DFT results

| formula | space group | case | measured | functional | remark | result |
|---|---|---|---|---|---|---|
| wurtzite gallium phosphide(10-10) | P6₃mc, no. 186 | 10.1 Å film | GaP (P63mc): band gap = 2.19 eV (nanostructure, film, 10 K, photoluminescence excitation) | WC | - | calculated energy gap 1.41 eV |
| cubic actinium (Ac) | Fm-3m, no. 225 | - | - | DFT-PBEsol | - | calculated energy gap 0.00 eV |
| L12 MnPt3 | Pm-3m | (111) surface, 8.9 Å film | - | DFT-PBE | - | magnetization M 1.07 μB/atom |
| C49 zirconium disilicide(001) | - | 7.4 Å film | - | DFT (LDA) | doubtful: it includes the strain energy of another functional's geometry | E_surf 1.82 J/m2 |
| 4H-lead iodide | - | ultrathin sheet, 1 layer | - | r2SCAN+D3(BJ) | - | mean NN distance 3.246 Å; z_max − z_min of the atomic positions 3.765 Å; lattice constant a 4.581 Å |
| tetragonal Na₄SSe(101) | P4/mmm, no. 123 | 15.3 Å film | - | PBE+D3(BJ) | doubtful: it includes the strain energy of another functional's geometry | E_surf 0.40 J/m2 |
| monoclinic O₄SiSn | P2₁, no. 4 | neutral vacancy on the silicon sublattice (V_Si), 24-atom cell | - | DFT-PBE | - | net spin magnetization integrated over the cell 4 μB; largest local spin magnetic moment μ_spin 0.855 μB |
| hcp Ru | P63/mmc | (10-10) surface, 18.8 Å film | - | PET-MAD-S 1.6 (machine-learned potential) | - | E_surf 3.04 J/m2 |